Experiment gives SnSSe (alloy, P-3m1) a band gap of 1.59 eV (nanostructure, diffuse reflectance). r2SCAN+D3(BJ) gives SnSSe (P3m1, #156) a calculated widest gap near the Fermi level of 0.806 eV and a calculated gap between filled and empty levels of 0.806 eV.

GGA-PBEsol predicts that a neutral vacant aluminum site (Vac_Al) (site 3 of 5) in GaAl5P6 (P3m1, #156) (36-atom simulation cell) (remark: doubtful: the moment doesn't fit the electron count, so bands are partly filled on this k-mesh) has a calculated widest gap near the Fermi level of 1.062 eV and a calculated gap between filled and empty levels of 0.000 eV.

HSE gives tin-site titanium (Ti_Sn) (next to 6 S) in Sn2S3Se (P3m1, #156) ((0001)-oriented, in-plane biaxial strain of +1%, 1 of 8 sites doped) a calculated widest gap near the Fermi level of 0.838 eV and a calculated gap between filled and empty levels of 0.838 eV.

r²SCAN gives a neutral silicon antisite on the carbon site (Si_C) (next to 1 Hf and 3 Si) in HfSi4C5 (I-4, #82) (40-atom simulation cell) a calculated widest gap near the Fermi level of 1.332 eV and a calculated gap between filled and empty levels of 1.332 eV.